First-principles data

TaNb2AsO10 in Pm was studied in vdW-DF-C09, where its enthalpy of formation equals -2.34 eV/atom.
Within r2SCAN meta-GGA, Ba<sub>3</sub>SrZr<sub>2</sub>O<sub>8</sub> in Amm2 (uniaxially strained by +3% along [001]) (remark: doubtful) is found to have a hole conductivity effective mass (directional harmonic mean) of 1.617 m0 and an energy relative to the unstrained structure of 6.952 meV atom⁻¹.
Within PET-OMAD-S (machine-learned potential), HfTa3C4 in Pm-3m is found to have a bulk modulus of 290 GPa.
Within DFT (PBEsol), Ti<sub>3</sub>NbCo<sub>8</sub> in R3m is found to have a density of 8.299 g/cc, a mean nearest-neighbor separation of 2.440 Å, a lattice parameter a of 4.644 Å, a lattice parameter c of 22.75 Å and an average Nb-site bond length (16 nearest neighbors) of 2.761 Å.
Within PET-OMAD-S (machine-learned potential), ZrTiSi2 in Pmmn is found to have a volume of 16.2 Å^3/atom.
GeSi3C3Sn in Pm (+0.75% uniaxial strain along [001]) was studied in r2SCAN meta-GGA, where its lattice parameter a equals 5.918 Å, its unit-cell edge length b equals 3.360 Å, its lattice parameter c equals 11.33 Å, its density equals 4.594 g/cc, its mean nearest-neighbor separation equals 1.985 Å and its shortest Si–X distance (X in the first shell) equals 1.864 Å.
Sc4GaB2N7 in Cm (on the lattice of Sc4InB2N7) was studied in DFT (PBE), where its calculated minimum direct energy gap equals 1.282 eV.
beta-Ti was studied in PET-OMat-S (machine-learned potential), where its volume equals 17.2 Å^3/atom. Measurements on it find a volume of 17.68 Å³/atom (298 K, diffraction).
Within HSE06@PBE, SnSiO<sub>4</sub> in C2 (pressurized to 4 GPa) is found to have a calculated minimum direct energy gap of 4.684 eV.
Within SCAN, Y<sub>3</sub>O<sub>4</sub>Cl in P4/mmm is found to have a calculated minimum direct energy gap of 2.545 eV.
Sr2SnRuO6 in C2/m was studied in DFT (PBEsol), where its density equals 6.447 g/cc, its mean nearest-neighbor separation equals 2.091 Å, its lattice parameter a equals 9.712 Å, its unit-cell edge length b equals 5.599 Å, its lattice parameter c equals 5.702 Å and its conventional-cell β equals 125.3 °.
Sc2BN3 in Immm was studied in DFT (PBEsol), where its volume equals 9.5 Å^3/atom.